DFT results

At the PET-OMat-S (machine-learned potential) level, MnFeHfGe2 (I-4m2) shows an energy of formation of -0.31 eV per atom.
According to r2SCAN+D3(BJ), C12H10S2 (P21/c, no. 14) has an energy of formation of 0.12 eV per atom.
According to PBEsol, ZrV2Te4 (Cm, no. 8) has an energy of formation of -0.52 eV per atom.
At the PET-OMat-S (machine-learned potential) level, Rh4AuIn3 (P4/mmm, no. 123) shows an energy of formation of -0.30 eV per atom.
According to SCAN+rVV10, SrMgZnSi2 (I-4, no. 82) (remark: doubtful: it includes the strain energy of another functional's geometry) has an energy of formation of -0.34 eV per atom.
According to r2SCAN+D3(BJ), CuInBr4 (C2/m, no. 12) has an energy of formation of -0.92 eV per atom.
According to MACE-MPA-0 (machine-learned potential), FeIr2Al4 (I4/mmm, no. 139) has an energy of formation of -0.65 eV per atom.
At the MACE-MPA-0 (machine-learned potential) level, Ba3SiO5 (I4/mcm, no. 140) shows an energy of formation of -3.00 eV per atom.
According to PBEsol, BaSrCd2Zn2N4 (Amm2, no. 38) has an energy of formation of 0.01 eV per atom.
According to PBEsol, YInCu2O2Se2 (P4mm, no. 99) has an energy of formation of -1.34 eV per atom.
At the r²SCAN level, Y4HfSi3O14 (R-3m, no. 166) shows an energy of formation of -3.53 eV per atom.
At the PBEsol+D3(BJ) level, SnSeS (P3m1, no. 156) (remark: doubtful: it includes the strain energy of another functional's geometry) shows an energy of formation of -0.46 eV per atom.
According to r2SCAN-L, YPdGeSi (Cmcm, no. 63) (remark: doubtful: it includes the strain energy of another functional's geometry) has an energy of formation of -0.71 eV per atom.
At the mBEEF level, In2Al2PSb3 (R3m, no. 160) (remark: doubtful: it includes the strain energy of another functional's geometry) shows an energy of formation of -0.24 eV per atom.
According to TM, Fe5RhPt2 (P3m1, no. 156) (remark: doubtful: it includes the strain energy of another functional's geometry) has an energy of formation of 0.09 eV per atom.
According to r²SCAN, SrSn2Te3 (Immm, no. 71) has an energy of formation of -0.82 eV per atom.
According to r²SCAN, rhombohedral Ba2BiTaO6 (remark: doubtful: it includes the strain energy of another functional's geometry) has an energy of formation of -2.80 eV per atom.
According to r2SCAN+rVV10, ScHfPt4Si2 (Amm2) has an energy of formation of -1.17 eV per atom.
According to r²SCAN, LaRuZn (P-62m, no. 189) has an energy of formation of -0.27 eV per atom.
According to PET-MAD-S 1.6 (machine-learned potential), K2ScAlF4Cl4 (I4/mmm, no. 139) has an energy of formation of -3.06 eV per atom.
At the revTPSS level, Cs2RhCl5 (P4/mmm, no. 123) (remark: doubtful: it includes the strain energy of another functional's geometry) shows an energy of formation of -1.35 eV per atom.
At the HSE06 level, In2GaAl2P5 (I-4m2, no. 119) (remark: doubtful: it includes the strain energy of another functional's geometry) shows an energy of formation of -0.51 eV per atom.
According to HSE06, Zr4Ag3Pd5Sn4 (P-43m, no. 215) (remark: doubtful: it includes the strain energy of another functional's geometry) has an energy of formation of -0.63 eV per atom.
According to PET-OMat-S (machine-learned potential), Fe2Pd4SeS3 (Cm, no. 8) has an energy of formation of -0.30 eV per atom.
At the PBEsol level, Fe2ZnAl (I4/mmm, no. 139) (spins ferromagnetic) shows an energy of formation of -0.13 eV per atom.
At the SG4 level, AlSb (Cmcm) shows an energy of formation of 0.01 eV per atom. Measurements on AlSb (F-43m) find a formation enthalpy of -50.4 kJ/mol (298 K, tabulated standard enthalpy).
According to MACE-MPA-0 (machine-learned potential), Mg2NiCu (Fm-3m, no. 225) has an energy of formation of -0.11 eV per atom.
At the rev-vdW-DF2 level, MgGeIn2O5 (P3m1, no. 156) shows an energy of formation of -1.65 eV per atom.
According to LDA, Cu2SrCaMg2Si2N6 (C2, no. 5) (remark: doubtful: it includes the strain energy of another functional's geometry) has an energy of formation of -1.17 eV per atom.
At the vdW-DF3-opt1 level, Sc2PSe (Pmmn, no. 59) (remark: doubtful: it includes the strain energy of another functional's geometry) shows an energy of formation of -1.74 eV per atom.
According to HSE06+D3(BJ), C4H10Se (P1) (remark: doubtful: it includes the strain energy of another functional's geometry) has an energy of formation of -0.16 eV per atom.
At the PBEsol level, Mg2Pb3SSe4 (R3m) shows an energy of formation of -0.65 eV per atom.